Crystal; Space group; System; Functional; Remark; Result; lab value
Ca2BiMnO6; P21/c; -; r2SCAN; -; "shear modulus G 74 GPa; Young's modulus 191 GPa"; -
orthorhombic NaMnO2; -; -; r2SCAN+U; -; "Gibbs free energy of OH adsorption 1.16 eV; O₂ evolution overvoltage 0.81 V; ΔG_O* − ΔG_OH* 2.04 eV; unsigned offset of the step free energy ΔG(OH → O) from 1.6 eV 0.44 eV"; -
Zr5Sb4; P63/mcm; (10-10) surface; RPBE; -; hydrogen adsorption energy calculated with the RPBE functional -1.11 eV; -
LiMg6Ga; Amm2; -; r2SCAN; -; formation energy from the elements -0.1 eV atom⁻¹; -
tetragonal Ba3Sc2F12; P4/mbm; -; r2SCAN; -; magnetic moment 0.0 μB/atom; -
orthorhombic ScHfAlSi2; Imm2; -; r2SCAN; -; V/N 17 Å³ per atom; -
orthorhombic ZrNiSi2; Pbam; -; r2SCAN; -; calculated electronic band gap 0.0 eV; -
hexagonal ZrFe6Sn6(11-20); P6/mmm; -; r2SCAN; -; WF 4.1 eV; -
Th2Rh6H; Fm-3m; -; r2SCAN; -; formation energy from the elements -0.7 eV atom⁻¹; -
orthorhombic Sc4GaS2; Cmcm; -; r2SCAN+rVV10; -; magnetic moment 0.0 μB/atom; -
tetragonal V7Ga; I4/mmm; -; PBEsol; -; formation energy from the elements -0.1 eV atom⁻¹; -
Sr3Ag4Ge4; Immm; -; r2SCAN; -; bulk modulus 58 GPa; -
tetragonal YZr2N3; I4/mmm; single copper impurity atom; r2SCAN; -; "solution energy of Cu 1.61 eV; solution energy of Cu referenced to its chemical potential at saturation 1.61 eV; ΔV per Cu atom 0.2 Å3; enthalpy of solution at saturation relative to that from the pure element 0.00 eV"; -
orthorhombic SrLaGaO4; P212121; -; HSE06; -; calculated electronic band gap 5.4 eV; -
monoclinic Rb2Pb2Te3; C2/c; -; HSE06; -; calculated electronic band gap 1.1 eV; -
tetragonal W3Si4; I4/mmm; -; r2SCAN; -; "crystal density 11.46 g/cm3; decomposition energy (negative if stable) -3 meV per atom; cohesive energy (E_coh) 6.35 eV atom⁻¹; electronic DOS g(E_F) 0.15 per eV per atom"; -
tetragonal Mg3HgTe4; I-42m; -; r2SCAN; -; V/N 34 Å³ per atom; -
orthorhombic ZnGa2GeN4; Pmn21; -; r2SCAN+rVV10; -; calculated electronic band gap 2.3 eV; ZnGa2GeN4 (alloy, P63mc): band gap = 3.02 eV
FeSi31B16P16; C2; -; HSE06; -; calculated electronic band gap 1.2 eV; -
perovskite NdLuO3; -; -; HSE06 with spin-orbit coupling where it matters, over all directions; without spin-orbit coupling; electron effective mass m* 0.51 m_e; -
monoclinic Nb2PdTe6; C2/m; -; r2SCAN+rVV10; -; calculated electronic band gap 0.0 eV; -
half-Heusler NbRuSb; F-43m; -; r2SCAN+rVV10; -; bulk modulus 187 GPa; -
tetragonal NaGaTe2; I4/mcm; -; r2SCAN+rVV10; -; "crystal density 5.10 g/cm3; decomposition energy (negative if stable) -3 meV per atom; cohesive energy (E_coh) 3.00 eV atom⁻¹"; -
monoclinic Ti9SnO20; C2/m; point defect Mo_{Ti}; the study of a defect (r2SCAN, against HSE06's band edges); -; defect formation energy (DFE) with E_F at the center of the band gap, under defect-favoring growth conditions -0.98 eV; -